{"formula": "hcp Sn", "sg": "P6_3/mmc", "xc": "HSE06", "V/N [Å³/atom]": 26.9, "expt.": "Sn (I41/amd): volume 27.06 Å³/atom (298 K, diffraction)"}
{"formula": "L12 TiPd3", "sg": "Pm-3m", "xc": "r2SCAN", "V/N [Å³/atom]": 14.7, "expt.": "volume 13.94 Å³/atom (diffraction)"}
{"formula": "aluminum indium selenide AlInSe2", "sg": "P4/mmm", "case": "1 + 1 superlattice", "xc": "PBEsol", "V/N [Å³/atom]": 22.3}
{"formula": "intermetallic PdPtAuZn", "sg": "P4/mmm", "case": "1 + 1 superlattice", "xc": "PBEsol", "V/N [Å³/atom]": 15.0}